DFT results

formula	symmetry	case	functional	remark	result	observed
orthorhombic potassium sodium oxide KNaO	#65	-	DFT-r2SCAN	-	calculated VBM–CBM gap 1.16 eV	-
cubic magnesium scandium nitride Mg2Sc6N	#225	(111) surface, 20.9 Å film	HISS	-	workfunction 4.04 eV	-
six-layer hexagonal BaRuO3	-	substitutional titanium impurity at the ruthenium site (site 2 of 2), 1 in 6	DFT-r2SCAN	doubtful: the cells may be in different spin or electronic states, so their differences needn't come from the stated change	lattice volume change on a per-atom basis 1.360 %	-
Pd-Ni-Zn compound PdNi2Zn3	-	(110) thin film, about 8 Å thick, with Pt for the outermost Ni	DFT (LDA)	-	calculated VBM–CBM gap 0.00 eV	-
tetragonal silver thallium indium sulfide Ag2TlInS4	#82	-	PET-MAD-S 1.6 (machine-learned potential)	-	VRH shear modulus G 11.43 GPa; Hill-averaged Young's modulus 32.02 GPa; max. Γ phonon freq. (computed cell) 302.5 cm⁻¹; E_mix (ref. AgInS2 and AgTlS2, both I-42d) 0.479 meV/atom; Hill-averaged Poisson ratio 0.400; longitudinal sound velocity v_l (polycrystalline) 3.542 km s⁻¹	-
CrBr2	P42/mnm	(001) surface, 7.5 Å film	vdW-DF-cx	-	E_vac − E_VBM 5.32 eV	-
MgB7	Imma	Ga substituting for B (site 5 of 5), 1 in 56	HSEsol	doubtful: the cell isn't fully relaxed	calculated max. energy gap near E_F 1.864 eV; calculated highest occupied to lowest unoccupied eigenvalue gap 1.864 eV	undoped MgB7 (Imma): band gap 1.9 eV (single crystal, UV-vis spectroscopy)
monoclinic Cd4Zn3SeS6	#5	close pair	HISS	-	calculated max. energy gap near E_F 2.696 eV; calculated highest occupied to lowest unoccupied eigenvalue gap 2.696 eV	-
trigonal PbRuTeO6	#149	(11-20) surface, 5.3 Å film	DFT-r2SCAN	-	calculated smallest direct gap 0.639 eV	-
trigonal SnPtS3Te	#156	substitutional bromine impurity at the sulfur site (site 2 of 3), 1 in 12	mBEEF	-	density of states N(E) averaged over approximately E_F ± 0.4 eV 0.420 states/eV per atom	-
rhombohedral Co-Zn compound Co3Zn	#166	-	DFT-PBEsol	-	lattice parameter along the a axis 2.501 Å; c lattice constant 24.30 Å; D_calc 9.169 g cm⁻³; average nearest-neighbor distance 2.439 Å; min. internuclear distance 2.419 Å	-
SrNi2Ge2	I4/mmm	(101) surface, 7.6 Å film	DFT-HSE06	-	calculated VBM–CBM gap 0.00 eV	bulk SrNi2Ge2 (ThCr2Si2 type, I4/mmm): band gap 0 eV (a metal, no gap)